Computed values

PBE+D3(BJ) gives monoclinic BiSbS3 [Cm] a V/N of 24.1 Å³ per atom. PBEsol gives rhombohedral LuTlS2 [R-3m] (-1% uniaxial strain along [0001]) a V/N of 23.9 Å³ per atom. rev-vdW-DF2 gives trigonal ordered SnMoS0.5Se3.5 [P3m1] a V/N of 22.8 Å³ per atom. SevenNet-0 (machine-learned potential) gives Nb4Pd3P8 [P-4m2] (at 12 GPa) a V/N of 14.6 Å³ per atom. In experiments on KO4Cl (Pnma), the volume is 14.80 Å³/atom (120 K, diffraction). PW91 predicts that KO4Cl [I41/a] has a V/N of 15.5 Å³ per atom. When unstrained Cu2O (Pn-3m) is measured, the volume is 12.97 Å³/atom (diffraction). rigid-ion Morse (force field) gives cuprite (dicopper oxide) (+1.5% biaxial strain in the (001) plane) a V/N of 12.9 Å³ per atom. EAM (force field) gives tetragonal Pd3Pt3Fe2 [P4mm] (+0.8% biaxial strain in the (001) plane) a V/N of 14.0 Å³ per atom. In experiments on unstrained CuAsS (Pnma), the volume is 19.37 Å³/atom (diffraction). MACE-MPA-0 (machine-learned potential) predicts that lautite (CuAsS) (+1.5% biaxial strain in the (001) plane) has a V/N of 20.3 Å³ per atom. SevenNet-0 (machine-learned potential) gives orthorhombic SnGe2O6 [C222] a V/N of 18.7 Å³ per atom. GFN1-xTB (tight binding) gives CuAu-ordered Ga2PAs [P-4m2] (-0.5% biaxial strain in the (001) plane) a V/N of 23.1 Å³ per atom. PET-OMAD-S (machine-learned potential) predicts that V2CP MAX phase has a V/N of 10.8 Å³ per atom. As measured, unstrained AuLu (Pm-3m) has a volume of 21.35 Å³/atom (diffraction). PBE predicts that B2 AuLu [Pm-3m] (-3% biaxial strain in the (111) plane) has a V/N of 21.5 Å³ per atom. In the lab, PbTiO3 (P4mm) at ambient pressure shows a volume of 12.62 Å³/atom (298 K, diffraction). PBE predicts that cubic perovskite lead titanium oxide (at 8 GPa) has a V/N of 12.0 Å³ per atom. Measurements on CoSi2 (Fm-3m) at ambient pressure find a volume of 12.87 Å³/atom (diffraction). rSCAN predicts that CaF2-type cobalt disilicide (at 4 GPa) has a V/N of 12.3 Å³ per atom. SevenNet-l3i5 (machine-learned potential) gives monoclinic Ti2NbHfO8 [Cm] a V/N of 13.4 Å³ per atom. PBE+U gives monoclinic NiTlO2F2 [P21/m] a V/N of 12.3 Å³ per atom.